First-principles data

| Formula | Space group | Method | Result | expt. |
|---|---|---|---|---|
| SrMg<sub>2</sub>WN<sub>4</sub> | Pmn2<sub>1</sub> | r2SCAN meta-GGA | electron effective mass along the a axis 0.82 m_0; electron effective mass m<sub>e</sub>* along the c direction 0.92 m_0; b-axis electron effective mass 1.2 m_0 | - |
| Y<sub>3</sub>Pd<sub>2</sub>Au | P2<sub>1</sub>/m | r2SCAN meta-GGA | bulk elastic modulus 90 GPa | - |
| Eu<sub>3</sub>Cu<sub>2</sub>Zn<sub>2</sub>P<sub>4</sub> | P-3m1 | r2SCAN meta-GGA | ε′(633 nm) 16; ε″(633 nm) 5.2 | - |
| C16H12N2OS | P-1 | HSE06 hybrid DFT | computed band-gap energy 3.6 eV | - |
| Y<sub>4</sub>Sn<sub>2</sub>C | I4/mmm | HSE06 hybrid DFT | computed energy gap including spin-orbit interaction 0.00 eV | - |
| Sc4Ir7Si6 | Im-3m | r2SCAN meta-GGA | optical absorption per unit volume of a small spherical particle in water between 400 and 700 nm 6.7 μm²/μm³; optical absorption per unit volume of a small spherical particle in water between 700 and 1350 nm 3.0 μm²/μm³ | - |
| metatelluric acid (H<sub>2</sub>TeO<sub>4</sub>) | Pc | r2SCAN+rVV10 | effective mass m<sub>n</sub>* for electrons 6° away from the c axis 0.54 m_0; b-axis electron effective mass 0.59 m_0; effective electron mass at 6° to the a* axis 0.68 m_0 | - |
| Mn5Si | Amm2 | r2SCAN meta-GGA | fractional change in magnetic moment per fractional change in volume 0.95; bulk modulus 90.9 GPa | - |
| Ag2Zn | C2/m | r2SCAN meta-GGA | optical absorption per unit volume of a small spherical particle in water between 400 and 700 nm 22 μm²/μm³; optical absorption per unit volume of a small spherical particle in water between 700 and 1350 nm 1.2 μm²/μm³ | - |
| Pd3Ag5Au2 | P-1 | r2SCAN meta-GGA | plasma frequency ω<sub>p</sub> 5.65 eV; RMS Fermi velocity 8.47 ×10⁵ m/s; electrical resistivity times electron MFP 13.7 ×10⁻¹⁶ Ω m²; min. plasma freq. 5.32 eV; ħω_p (max) 5.93 eV; electrical resistivity times electron mean free path (ρ·λ) for transport along the best axis 12.6 ×10⁻¹⁶ Ω m² | - |
| CaAu5Zn2 | Immm | r2SCAN meta-GGA | L* value 90; CIELAB red-green coordinate a* -3; CIE b* 9; C* value in CIELAB color space 10 | - |
| Ba<sub>2</sub>Sc<sub>2</sub>O<sub>5</sub> | P4/mmm | r2SCAN meta-GGA | computed band-gap energy 1.9 eV | - |
| InAlF6 | P-31c | r2SCAN meta-GGA | elastic constant C<sub>11</sub> 77.9 GPa; elastic constant C<sub>12</sub> 14.0 GPa; elastic constant C<sub>13</sub> 33.2 GPa; elastic constant C<sub>33</sub> 129 GPa; elastic constant C<sub>44</sub> 63.2 GPa; elastic constant C<sub>15</sub> -15.3 GPa | - |
| BiInSe<sub>3</sub> | Cmc2<sub>1</sub> | GW (G0W0@r2SCAN) | computed band-gap energy 1.6 eV | BiInSe3 (alloy, R-3m): band gap 0.85 eV (film, optical) |
| SrCu2F8 | I422 | r2SCAN shifted to the HSE06 gap | ordinary refractive index at 589 nm 1.57; RI at 589 nm (along c) 1.71 | - |
| In<sub>5</sub>Bi<sub>2</sub> | C2/m | r2SCAN+rVV10 | mean Bader charge on indium atoms 0.11 e; mean Bader charge on bismuth atoms -0.28 e | - |
| ordered EuGe<sub>0.75</sub>Si<sub>0.25</sub> | Pmm2 | r2SCAN meta-GGA | bulk resistivity times mean free path along the axis where the product is largest 41.1 ×10⁻¹⁶ Ω m²; charge-current spin polarization P<sub>j</sub> 9 % | - |
| gamma-K<sub>5</sub>YbMo<sub>4</sub>O<sub>16</sub> | - | HSE06 hybrid DFT | computed band-gap energy 4.7 eV | - |
| Ti2Zn2GaAl | P-6m2 | r2SCAN meta-GGA | number of electrons in occupied 4p states per Ga atom 3.1; centroid of the occupied Ga 4p PDOS (E<sub>F</sub> = 0) -3.29 eV; number of electrons in occupied 3p states per Al atom 3.0; centroid of the occupied Al 3p PDOS (E<sub>F</sub> = 0) -3.17 eV | - |
| Ti<sub>6</sub>GeTe<sub>2</sub> | P-62m | r2SCAN meta-GGA | average volume of titanium atoms by Bader partitioning 13.0 Å³; average volume of germanium atoms by Bader partitioning 23.4 Å³; average volume of tellurium atoms by Bader partitioning 30.1 Å³ | - |
| Ti<sub>2</sub>Au<sub>6</sub>Al | P4<sub>2</sub>/mnm | r2SCAN meta-GGA | N(E<sub>F</sub>) including spin-orbit coupling 0.51 per eV per atom | - |
| CuMg5O6 | C2/m | r2SCAN meta-GGA | electron density-of-states effective mass 16 m_0; conduction band effective density of states N<sub>c</sub> at 300 K 1.6e+21 cm⁻³; CB1–CB2 separation within the CBM spin channel 2.76 eV; hole effective mass m<sub>p</sub>* 24 m_0; m<sub>h</sub>* (DOS) 24 m_0; N<sub>v</sub> at 300 K 3e+21 cm⁻³ | - |
| KZnAs | P-6m2 | r2SCAN+rVV10 | formation energy from the elements -0.6 eV per atom | - |
| Ca<sub>3</sub>AuAl<sub>3</sub>Si<sub>2</sub> | P-62m | r2SCAN meta-GGA | N(E<sub>F</sub>) including spin-orbit coupling 0.12 per eV per atom | - |